1. LaW2As5 [P21/m]: r2SCAN+rVV10 average volume per atom 21 Å³/atom
2. MgCoSb6 [Pmmm]: r2SCAN+rVV10 average volume per atom 27 Å³/atom
3. TaIr [Pmma]: r2SCAN+rVV10 average volume per atom 16 Å³/atom
4. CrSe [P4/nmm]: r²SCAN average volume per atom 23 Å³/atom [measured: CrSe (P63/mmc): volume 17.97 Å³/atom (diffraction)]
5. B21C2 [C2/m]: r²SCAN average volume per atom 7 Å³/atom
6. CoFe2F8 [C2/m]: r2SCAN+U average volume per atom 13 Å³/atom
7. ZrRuO4 [P21/c]: r²SCAN average volume per atom 11 Å³/atom
8. SrCo2GeO6 [Cmcm]: r2SCAN+U average volume per atom 12 Å³/atom
9. PbNdMgOsO6 [P21]: r²SCAN average volume per atom 12 Å³/atom
10. Sr6TiRu3VO18 [R3]: r²SCAN average volume per atom 12 Å³/atom
11. Ba3SrCa4Re8O24 [Pm]: HSE average volume per atom 18 Å³/atom
12. Ca3HfO5 [P21/c]: r²SCAN average volume per atom 13 Å³/atom